DFT results

Task: estimate the r2SCAN result for a (100)-oriented film of BaCoNiP2 (thickness ~8 Å, Eu replacing the outermost Ba atoms).
Answer: E_vac − EF 4.15 eV

Task: estimate the HSE06 result for MnCo3Ni6 (space group No. 11) (remark: doubtful: it includes the strain energy of another functional's geometry).
Answer: E_f -0.12 eV atom⁻¹

Task: estimate the r2SCAN+rVV10 result for a Ru-for-Ni substitution in LaNiO3 (space group No. 167) (12.5% Ru doping).
Answer: spin polarisation in the vicinity of the Fermi level 35.50 %, net spin magnetization integrated over the cell 12 μB and largest on-site spin moment 1.763 μB

Task: estimate the r2SCAN result for Ca substituting for Sn in SnS2 (space group I41/amd) (1 in 8).
Answer: energy of substitution -0.55 eV

Q: What does rVV10 give for Hf2SSe3 (space group No. 31)?
A: The conduction-band effective mass is 0.50 m0.

Q: What does r2SCAN give for a P-for-Sn substitution (next to 2 Ge and 2 Sn) in SnGe3 (space group No. 2) (1 of 8 replaced)?
A: The DOS near EF (about ±0.4 eV) is 0.148 states/eV per atom.

Task: estimate the r2SCAN+SOC result for the (10-10) Zr3Pt2PdZn3 surface (space group No. 189) (12.4 Å thin film) (remark: doubtful: it includes the strain energy of another functional's geometry).
Answer: specific surface energy 2.11 J/m²

Task: estimate the r2SCAN result for a Pb-for-Bi substitution in La5Cu2Bi (space group No. 140) (1 of 4 replaced).
Answer: energy of substitution 0.62 eV

In experiments on GaP (wurtzite, P63mc), the band gap is 2.13 eV (nanostructure, 4 K).
Task: estimate the HSE06@PBE result for the (11-20) surface of wurtzite GaP (space group P63mc) (3.8 Å film).
Answer: theoretical electronic band gap 2.72 eV

Task: estimate the PBEsol result for the (010) V5Mn6Ge surface (space group No. 65) (6.0 Å thin film) (remark: doubtful).
Answer: DOS near EF (about ±0.2 eV) 1.152 states/eV per atom, spin polarisation in the vicinity of the Fermi level -33.15 % and largest on-site spin moment 1.795 μB

Q: What does r2SCAN give for a (0001)-oriented film of Sc3Rh2 (film thickness ~11 Å)?
A: The DOS near EF (about ±0.2 eV) is 0.792 states/eV per atom.

Task: estimate the rev-vdW-DF2 result for a freestanding sheet of SrCaI4 (space group No. 10) (number of layers: 1).
Answer: ionization energy 6.88 eV

Q: What does HSE06 give for a neutral Zr antisite on the Zn site in HfZrMoZn (space group No. 99) (32-atom simulation cell)?
A: The DOS near EF (about ±0.4 eV) is 0.682 states/eV per atom.

Q: What does r2SCAN give for MgYPd5P2 (space group No. 123)?
A: The cell length a is 4.087 Å, the unit-cell parameter c is 8.515 Å, the crystal density is 8.258 g/cc, the mean nearest-neighbour distance is 2.515 Å and the mean nearest-neighbour (NN) distance of phosphorus for a coordination number of 5 is 2.340 Å.

Task: estimate the HSE06+D3 result for a freestanding sheet of Bi3Sb3S2Te7 (space group No. 1) (number of layers: 1).
Answer: mean nearest-neighbour distance 2.820 Å, height difference Δz between the highest and lowest atoms 7.588 Å, cell length a 4.303 Å and unit-cell parameter b 11.14 Å

Q: What does GAM give for a (110) film of MgSc3Pd2 (about 12 Å thick, with Li for the outermost Mg)?
A: The E_vac − EF is 3.33 eV.